Crystal & Symmetry & System & Functional & Result & experiment \\
\hline
IrRu & Pm3̄m & - & LDA & total magnetic moment per atom 0.05 μB/atom & - \\
CuAu-ordered GaAlAs2 & P-4m2 & at 3 GPa & PBEsol & volume per atom 21.9 Å^3/atom & - \\
CaCdO₂ & Pnma & - & HISS & theoretical E_gap 2.77 eV & Cd0.5Ca0.5O (alloy, Fm-3m): optical gap = 2.83 eV \\
WV4C5 & P-6m2 & - & LDA & average DOS within approximately ±0.2 eV of the Fermi level 0.919 states/eV per atom & - \\
Tl₂VF₆ & Fm3̄m & uniaxial strain ε = +1.6% along [111] & PBEsol & spin polarisation in the vicinity of the Fermi level 100 %; highest spin moment of any atom 0.832 μ_B; strain energy per atom 0.222 meV per atom; uniaxial tensile stress (negative in compression) 0.256 GPa & - \\
ZnAs₂ & I4₁22 & same cell size and shape as CdAs₂ & HSE06 & theoretical E_gap 0.45 eV & unstrained ZnAs2 (P21/c): band gap = 0.92 eV \\
NaCl-type SnSe & - & uniaxial strain ε = -4.5% along [111] & PBEsol & a-axis lattice constant 5.919 Å; calculated density 6.349 g/cm^3; nearest-neighbor distance averaged over all atoms 2.959 Å; d_min(Se–first shell) 2.959 Å; longest Se–X distance (X = first-shell neighbor) 2.959 Å; strain averaged over the two transverse directions 1.643 % & unstrained SnSe (Pnma): density = 6.179 g/cm³; unstrained SnSe (halite, Fm-3m): a = 6.02 Å (298 K) \\
ordered AlP₀.₅Sb₀.₅ & P3m1 & uniaxial strain ε = +1.5% along [112̄0] & PET-OMat-S (machine-learned potential) & orientation-averaged phonon thermal conductivity at 300 K 24.74 W/m·K; phonon thermal conductivity perpendicular to the c-axis at 300 K 28.14 W/m·K; c-axis phonon thermal conductivity κph at T = 300 K 17.93 W/m·K; Tr(κL)/3 at 300 K with zero isotopic mass variance 25.14 W/m·K & - \\